Within r²SCAN+rVV10, ScKTe<sub>2</sub> (P3m1) is found to have a lowest optical vibration at Γ of 62 cm⁻¹ and a highest vibration at Γ, with the longitudinal shift of 249 cm⁻¹. delafossite ScCuO<sub>2</sub> (R-3m) (temperature: 300) was studied in r²SCAN, where its mean lattice thermal conductivity with one isotope of each element at 300 K by the Boltzmann equation in r2SCAN equals 23.49 W/(m K), its share of the heat-carrying phonons' scattering that is by four-phonon collisions at 300 K by the Boltzmann equation in r2SCAN equals 17 % and its free path beyond which half of the heat is carried at 300 K by the Boltzmann equation in r2SCAN equals 85.7 nm. Within r²SCAN+rVV10, RbB<sub>2</sub>F<sub>7</sub> (P1) is found to have a static dielectric constant of 3.9. LiP<sub>2</sub> (P2/m) was studied in r²SCAN, where its net magnetic moment equals 0.00 μB/atom. Within r²SCAN, WRbCsO<sub>4</sub> (P-3m1) is found to have a density of 4.72 g/cm³, an energy above competing phases of 35 meV/atom and a cohesive energy of 5.30 eV/atom. Ga<sub>4</sub>Ca<sub>3</sub>Ge (I4/mcm) was studied in r²SCAN, where its volume equals 23.1 Å³/atom. When TiCdO3 (R-3) is measured, the volume is 11.85 Å³/atom (diffraction). ilmenite TiCdO<sub>3</sub> was studied in r²SCAN+rVV10, where its volume equals 11.7 Å³/atom. As measured, TiN (Fm-3m) has a formation enthalpy of -334 kJ/mol. rock-salt TiN was studied in r²SCAN, where its formation energy equals -1.92 eV/atom. TiBeCa<sub>3</sub>N<sub>4</sub> (Pnna) was studied in PBEsol, where its density equals 3.26 g/cm³. BiAgS<sub>2</sub> (R-3m) was studied in r²SCAN, where its electronic permittivity equals 14.64, its lowest optical vibration at Γ equals 61 cm⁻¹ and its highest vibration at Γ, with the longitudinal shift equals 253 cm⁻¹. CoMgGe (P4/nmm) was studied in r²SCAN, from the Fermi surface, where its mean plasma frequency equals 4.54 eV. MgSbSe<sub>2</sub>I (C2/m) was studied in r²SCAN+rVV10, where its change of the mean refractive index with pressure equals 53.19 10⁻³ per GPa, its largest stress-optic coefficient equals 41.5 per TPa, its largest acousto-optic figure of merit for longitudinal sound equals 184.24 10⁻¹⁵ s³/kg and its largest Brillouin figure n⁷p²/ρv equals 4394.1 10⁻⁹ m² s/kg. FeIr4Zn3 (Im-3m) was studied in r²SCAN, where its formation energy equals -0.21 eV/atom. Hg2MoO4·H2O (P1) was studied in HSE06, where its theoretical band gap equals 3.52 eV. Zn<sub>2</sub>Ir<sub>5</sub>SiB<sub>2</sub> (P4/mbm) was studied in PBEsol, Reuss's bound at 300 K, where its Reuss bulk modulus at 300 K by PBEsol equals 268.1 GPa. TaO<sub>5</sub>P (P4/nmm) was studied in PBE0, where its theoretical least direct gap equals 6.80 eV and its density equals 5.80 g/cm³. Within r²SCAN, AgPt3O6 (Cmmm) (remark: the magnetic order is undecided) is found to have a net magnetic moment of 0.06 μB/atom. Zr2MoPd (P4/mmm) was studied in linear response in PBEsol, where its electron-phonon coupling λ equals 0.42. Within PBEsol, BaN<sub>6</sub> (P6<sub>3</sub>/m) is found to have a net magnetic moment of 0.00 μB/atom. NiCa<sub>2</sub>H<sub>6</sub> (I4/mmm) was studied in r²SCAN, where its highest vibration at Γ, without the longitudinal shift equals 1814 cm⁻¹, its lowest optical vibration equals 154 cm⁻¹ and its frequency of H with the other atoms held equals 1059 cm⁻¹. Within r²SCAN, NiTa<sub>4</sub>B (P4/mcc) is found to have a formation energy of -0.41 eV/atom. Within G0W0 with spin-orbit coupling, LuNa<sub>3</sub>Sb<sub>2</sub>F<sub>12</sub> (P3) is found to have a theoretical band gap of 7.64 eV. CuBaP (P2<sub>1</sub>3) was studied in r²SCAN+rVV10, where its theoretical band gap equals 1.02 eV. In experiments on BiSeI (Pnma), the density is 7.16 g/cm³ (298 K, X-ray). BiSeI (C2/m) was studied in r²SCAN+rVV10, where its density equals 6.40 g/cm³, its energy above competing phases equals 5 meV/atom and its cohesive energy equals 2.72 eV/atom.